First-principles data

DFT (LDA) gives Ru3Co2 (I4/mmm) (ε_[001] = -2.4%, uniaxial) a volume of 11.8 Å^3/atom.
AM05 predicts that Ba3As2Bi (P-62m) has a volume of 38.3 Å^3/atom.
DFT-HSE06 gives Cd3Sn2Se2Te3 (C2/m) a volume of 27.9 Å^3/atom.
HSE06+D3 gives C4H12CuN2O4 (P21/c) (at 2 GPa) a volume of 7.7 Å^3/atom. As measured, C4H12CuN2O4 (P21/c) at ambient pressure has a volume of 8.71 Å³/atom (295 K, diffraction).
SevenNet-l3i5 (machine-learned potential) gives La4PdAg3 (Pmm2) a volume of 28.2 Å^3/atom.
DFT-r2SCAN predicts that CoNi4Cu3 (Cmmm) has a volume of 10.9 Å^3/atom.
PET-OMat-S (machine-learned potential) predicts that CuInSn2O6 (R3) (-3% uniaxial strain along [0001]) has a volume of 12.7 Å^3/atom.
DFT-PBEsol predicts that CsNaTeSe (P3m1) has a volume of 38.9 Å^3/atom.
DFT (LDA) gives C28H22O2S4 (P21/c) (under 3 GPa) a volume of 8.7 Å^3/atom. In experiments on C28H22O2S4 (P21/c) at ambient pressure, the volume is 10.96 Å³/atom (173 K, diffraction).
DFT-r2SCAN gives cubic Laves phase TaCo2 a volume of 12.8 Å^3/atom. When it is measured, the volume is 12.59 Å³/atom (diffraction).
PET-MAD-S 1.6+D3(BJ) (machine-learned potential) gives GaBN2 (P-4m2) (ε_[110] = +2%, uniaxial) a volume of 8.4 Å^3/atom.
DFT-PBEsol gives Cu2In2S3Te (C2) (under 2 GPa) a volume of 22.1 Å^3/atom.
PET-OMAD-S (machine-learned potential) gives KAsN2 (Fd-3m) a volume of 16.9 Å^3/atom.
PET-OMat-S (machine-learned potential) predicts that Cd3ZnSe2Te2 (R3m) has a volume of 31.4 Å^3/atom.
DFT-PBEsol gives MoPd (Pmma) (+1.5% biaxial strain in the (100) plane) a volume of 15.0 Å^3/atom.
BLYP+D3(BJ) predicts that SeO2Cl2 (Fdd2) (under 2 GPa) (remark: doubtful: it relaxed to a cell whose proportions differ from the given one's by over 8%) has a volume of 19.7 Å^3/atom.
DFT-PBEsol predicts that Rb2LiRhF6 (Fm-3m) has a volume of 13.7 Å^3/atom.
DFT-r2SCAN predicts that Gd2Pt5Si2 (P4/mmm) has a volume of 17.4 Å^3/atom.
SCAN+rVV10 gives sulfur (S) (P3221) a volume of 24.7 Å^3/atom. Experiment gives S (Fddd) a volume of 25.78 Å³/atom (diffraction).
HISS gives Pb3Sn2Se2Te3 (C2/m) a volume of 31.2 Å^3/atom.
PET-OMAD-S (machine-learned potential) predicts that Pb3Hg2S2Te3 (Cm) has a volume of 28.0 Å^3/atom.
r²SCAN+D3(BJ) gives VSe2 (R3m) (at 0.5 GPa) a volume of 20.0 Å^3/atom.
GAM gives Ag6SnSO8 (I41/amd) (-1% biaxial strain in the (110) plane) a volume of 16.8 Å^3/atom.
BEEF-vdW predicts that WMn2AlB4 (Pmmm) has a volume of 9.3 Å^3/atom.
DFT-PBEsol gives Sc2GeO5 (C2/c) (ε_[010] = +1%, uniaxial) a volume of 12.6 Å^3/atom. Measurements on unstrained Sc2GeO5 (C2/c) find a volume of 12.69 Å³/atom (diffraction).
PET-OMat-S (machine-learned potential) gives Cu3AgPb2S4Se2 (P1) a volume of 23.7 Å^3/atom.
DFT-r2SCAN predicts that Cs2Rb2HgSb2 (R-3m) (under biaxial strain of -1% in the (0001) plane) has a volume of 52.1 Å^3/atom.
DFT-PBEsol gives copper metasilicate (CuSiO3) (R-3) a volume of 8.9 Å^3/atom.
MACE-MPA-0 (machine-learned potential) predicts that UPd2Si2 (I4/mmm) (under biaxial strain of +3.6% in the (001) plane) has a volume of 17.6 Å^3/atom. Experiment gives unstrained UPd2Si2 (I4/mmm) a volume of 17.67 Å³/atom (diffraction).
DFT-r2SCAN predicts that manganese mononitride (MnN) (I4/mmm) has a volume of 9.2 Å^3/atom.
DFT-r2SCAN gives SnGaF5 (Immm) a volume of 15.8 Å^3/atom.
DFT-PBEsol predicts that Ti3TaMn4 (Pmmm) has a volume of 13.0 Å^3/atom.